First-principles data

1. trigonal Ca₂YS₃ [P-3m1, No. 164]: TM density of states within about 0.2 eV of the Fermi energy 0.221 states/eV per atom
2. rhombohedral SnAu [R-3m, No. 166]: GGA-PBEsol density of states within about 0.2 eV of the Fermi energy 0.413 states/eV per atom, mean magnitude of the group velocity on the Fermi surface 13.53 10⁵ m/s, VRH shear modulus G 15.72 GPa, Young's modulus (Voigt–Reuss–Hill average) 43.91 GPa, structural energy difference relative to the P63/mmc form 57.30 meV/atom, Poisson's ratio from the Hill-averaged bulk and shear moduli 0.397 [measured: SnAu (P63/mmc): Young's modulus 87 GPa (nanoindentation); SnAu (δ, P63/mmc): Poisson's ratio 0.3 (bulk specimen, resonance)]
3. cubic Ag₂CuSn [Fm-3m, No. 225], external pressure of 4 GPa: LDA density of states within about 0.2 eV of the Fermi energy 0.217 states/eV per atom, mean magnitude of the group velocity on the Fermi surface 11.73 10⁵ m/s
4. Ni7Ir [P4/mmm]: GGA-PBEsol density of states within about 0.2 eV of the Fermi energy 1.601 states/eV per atom, spin polarization near EF -42.92 %, largest atomic spin magnetic moment 0.725 μB
5. tetragonal Au₂Ag₃ [I4/mmm, No. 139]: MS-PBEl density of states within about 0.2 eV of the Fermi energy 0.285 states/eV per atom, structural energy difference relative to the R-3m form -10.62 meV/atom
6. AuAg6 [R-3m]: LDA density of states within about 0.2 eV of the Fermi energy 0.278 states/eV per atom
7. cubic V [Im-3m, No. 229], (111) biaxial strain, ε = +2%: HSE06 density of states within about 0.2 eV of the Fermi energy 1.114 states/eV per atom, mean magnitude of the group velocity on the Fermi surface 5.626 10⁵ m/s, energy difference ΔE with respect to the unstrained lattice -16.88 meV/atom, average of the two in-plane principal stresses (tension taken as positive) -8.163 GPa
8. tetragonal Hf₃Si₂ [P4/mbm, No. 127]: GGA-PBEsol density of states within about 0.2 eV of the Fermi energy 0.682 states/eV per atom
9. Sc4SSe5 [C2/m], +2.4% uniaxial strain along [100]: GGA-PBEsol density of states within about 0.2 eV of the Fermi energy 0.162 states/eV per atom, energy difference ΔE with respect to the unstrained lattice 3.739 meV/atom, axial stress under uniaxial loading (tensile positive) 2.254 GPa
10. face-centered cubic Rh: GGA-PBEsol density of states within about 0.2 eV of the Fermi energy 1.272 states/eV per atom, mean magnitude of the group velocity on the Fermi surface 6.213 10⁵ m/s, VRH shear modulus G 175.4 GPa, Young's modulus (Voigt–Reuss–Hill average) 439.7 GPa, second-order elastic constant C11 471.6 GPa, second-order elastic constant C12 209.6 GPa [measured: shear modulus 149.9 GPa, Young's modulus 378 GPa (fcc, 293 K, dynamic), C11 413 GPa (fcc, 300 K), C12 194 GPa (fcc, 300 K)]
11. NiCu2Al4 [Cmmm], on the lattice of IrCu2Al4: HSEsol density of states within about 0.2 eV of the Fermi energy 0.164 states/eV per atom, Poisson's ratio from the Hill-averaged bulk and shear moduli 0.204, aggregate compressional wave velocity VP 6.573 km s⁻¹, transverse acoustic velocity vT in polycrystalline form 4.007 km s⁻¹, Debye temperature from elastic constants 544.7 K
12. hexagonal V₂CTe [P6₃/mmc, No. 194]: MS-PBEl density of states within about 0.2 eV of the Fermi energy 0.878 states/eV per atom
13. trigonal ZrTaNb [P3m1, No. 156], (0001) biaxial strain, ε = -1.2%: GGA-PBEsol density of states within about 0.2 eV of the Fermi energy 1.333 states/eV per atom, mean magnitude of the group velocity on the Fermi surface 3.038 10⁵ m/s, energy difference ΔE with respect to the unstrained lattice 3.730 meV/atom, average of the two in-plane principal stresses (tension taken as positive) -2.700 GPa
14. monoclinic LaZnSi₂ [P2₁/m, No. 11], +0.75% axial strain in the [100] direction: r²SCAN density of states within about 0.2 eV of the Fermi energy 0.327 states/eV per atom, energy difference ΔE with respect to the unstrained lattice 0.220 meV/atom, axial stress under uniaxial loading (tensile positive) 0.592 GPa
15. cubic RuPtP [F-43m, No. 216]: GGA-PBEsol density of states within about 0.2 eV of the Fermi energy 0.341 states/eV per atom, mean magnitude of the group velocity on the Fermi surface 8.489 10⁵ m/s
16. tetragonal Mg₆GaAl [P4/mmm, No. 123]: r²SCAN density of states within about 0.2 eV of the Fermi energy 0.368 states/eV per atom, VRH shear modulus G 26.63 GPa, Young's modulus (Voigt–Reuss–Hill average) 67.55 GPa, second-order elastic constant C11 77.77 GPa, second-order elastic constant C12 33.71 GPa, second-order elastic constant C13 34.34 GPa
17. body-centered cubic Sn: AM05 density of states within about 0.2 eV of the Fermi energy 0.589 states/eV per atom, mean magnitude of the group velocity on the Fermi surface 14.62 10⁵ m/s
18. rhombohedral TiGaBr₆ [R-3, No. 148]: rVV10 density of states within about 0.2 eV of the Fermi energy 0.319 states/eV per atom
19. orthorhombic TiPSe [Immm, No. 71]: GGA-PBEsol density of states within about 0.2 eV of the Fermi energy 0.145 states/eV per atom
20. Hf3NbCN2 [Imm2], -1% uniaxial strain along [001]: GGA-PBEsol density of states within about 0.2 eV of the Fermi energy 0.448 states/eV per atom, energy difference ΔE with respect to the unstrained lattice 1.793 meV/atom, axial stress under uniaxial loading (tensile positive) -4.242 GPa
21. tetragonal Mg₄ZnGa [P4/mmm, No. 123], +3% axial strain in the [100] direction: SCAN+rVV10 density of states within about 0.2 eV of the Fermi energy 0.355 states/eV per atom
22. monoclinic IrNiCu₂ [C2/m, No. 12], (100) biaxial strain, ε = +2%: HSE12s+SOC density of states within about 0.2 eV of the Fermi energy 0.372 states/eV per atom, mean magnitude of the group velocity on the Fermi surface 5.068 10⁵ m/s
23. tetragonal Co₂Pt₃Ni₂ [I4mm, No. 107], +2.4% axial strain in the [110] direction: r²SCAN (remark: doubtful: the cells may be in different spin or electronic states, so their differences needn't come from the stated change) density of states within about 0.2 eV of the Fermi energy 0.932 states/eV per atom, spin polarization near EF -63.88 %, largest atomic spin magnetic moment 2.206 μB, energy difference ΔE with respect to the unstrained lattice 4.381 meV/atom, axial stress under uniaxial loading (tensile positive) 3.613 GPa
24. CaNi2Sb2 [I4/mmm], on the lattice of SrNi2Sb2: LDA density of states within about 0.2 eV of the Fermi energy 0.491 states/eV per atom